At the DFT-PBEsol level, TiHfAsB (P6₃mc, No. 186) (constrained to the HfTiAsP lattice) shows a calculated E_g of 0.00 eV.
At the DFT-HSE06 level, Sn2As2Te5 (P-3m1) (P-3m1 order with 29% unlike pairs) shows a calculated E_g of 0.32 eV.
According to DFT-r2SCAN, CdCu₂SiS₄ (I-42m, No. 121) has a calculated E_g of 1.41 eV. Experiment gives CdCu2SiS4 (wurtz-stannite, Pmn21) a band gap of 2.45 eV (300 K, indirect).
According to DFT-HSE06, CaB₂O₃F₂ (P31m, No. 157) (constrained to the SrB₂O₃F₂ lattice) has a calculated E_g of 8.12 eV.
According to DFT-PBEsol, InSb (P-6m2) (on the lattice of InBi) has a calculated E_g of 0.00 eV. Experimentally, unstrained InSb (cubic, F-43m) has a band gap of 0.18 eV (300 K).
At the CAM-B3LYP level, AgLiTl₂Br₂Cl₂ (Pmm2, No. 25) (constrained to the Cs₂LiAgBr₂Cl₂ lattice) shows a calculated E_g of 5.90 eV.
According to SCAN0, In₄Ag₄S₆TeSe (P1, No. 1) (constrained to the Ag₄Tl₄S₆TeSe lattice) has a calculated E_g of 2.08 eV.
According to HISS+SOC, Ga₃Pd₂RhSc₃ (P-62m, No. 189) has a calculated E_g of 0.00 eV.
At the MS0 level, Cd₃MgSe₂Te₂ (P3m1, No. 156) shows a calculated E_g of 0.92 eV.
According to DFT-PBEsol, GaWI₆ (F-43m, No. 216) has a calculated E_g of 0.00 eV.
According to DFT (LDA), Ruddlesden-Popper TiSr₂O₄ (under biaxial strain of +0.5% in the (001) plane) has a calculated E_g of 1.93 eV. When unstrained TiSr2O4 (I4/mmm) is measured, the band gap is 3.5 eV (powder, UV-Vis against BaSO4).
According to DFT-HSE06, CuN₃ (I4₁/amd, No. 141) (under 4 GPa) has a calculated E_g of 1.90 eV. In the lab, CuN3 (I41/a) at ambient pressure shows a band gap of 4.17 eV.
At the WC level, Zn₃Cd₂STe₄ (R3m, No. 160) (shear strain of +2.25% between the [1-100] and [11-20] directions) shows a calculated E_g of 0.20 eV.
According to DFT-r2SCAN, wolframite-type NbInO₄ (under biaxial strain of +2% in the (001) plane) has a calculated E_g of 3.63 eV.
At the B3PW91 level, PbBPO₅ (P3₁21, No. 152) (under biaxial strain of +2.4% in the (10-10) plane, other dimensions fixed) shows a calculated E_g of 6.12 eV.
At the MS1 level, W₅AlTa₄ (P4/mmm, No. 123) (under biaxial strain of -1.2% in the (100) plane) shows a calculated E_g of 0.00 eV.
At the DFT-HSE06 level, HgCu₂SiSeTe₃ (Cm, No. 8) (under biaxial strain of +3% in the (100) plane, other dimensions fixed) shows a calculated E_g of 0.55 eV.
According to DFT-HSE06, PbCo₄U (F-43m, No. 216) has a calculated E_g of 0.00 eV.
According to DFT-PBEsol, Y3Ni3Zn2N2 (R-3m) has a calculated E_g of 0.00 eV.
At the WC level, In₃Pt₂ (P-3m1, No. 164) ([0001] axis strained uniaxially by -3%) shows a calculated E_g of 0.00 eV.
At the DFT (LDA) level, TiPt2Al5 (I4/mmm) shows a calculated E_g of 0.00 eV.
At the rMGGAC level, Na₂CsP (R-3m, No. 166) shows a calculated E_g of 1.06 eV.
According to DFT-r2SCAN, Ni5Co2Pt4 (Cm) has a calculated E_g of 0.00 eV.
According to mBEEF, W₈V (I4/mmm, No. 139) has a calculated E_g of 0.00 eV.
According to DFT-HSE06, NbFeBiSrO₆ (R3, No. 146) has a calculated E_g of 2.54 eV.
According to GW (G0W0@r2SCAN), HfSnMgO₄ (Imma, No. 74) has a calculated E_g of 2.75 eV.
According to HISS, AlAu (P2₁/m, No. 11) ([001] axis strained uniaxially by +1.5%) has a calculated E_g of 0.00 eV. Experiment gives unstrained AlAu (monoclinic B31, P21/m) a band gap of 0 eV (metallic, no gap).
According to DFT-PBEsol, Sc₆As₄TeS (C2/m, No. 12) ([001] axis strained uniaxially by +2%) has a calculated E_g of 0.00 eV.
At the BEEF-vdW level, Ni₂FeTa (I4/mmm, No. 139) shows a calculated E_g of 0.00 eV.
According to DFT-HSE06, CoCu11 (C2/m) has a calculated E_g of 0.00 eV.
According to DFT-r2SCAN, Sr2Cu2Al (R-3m) (+1.2% biaxial strain in the (0001) plane) has a calculated E_g of 0.00 eV.
At the DFT-r2SCAN level, Mo₅NbTa₄ (P4/mmm, No. 123) shows a calculated E_g of 0.00 eV.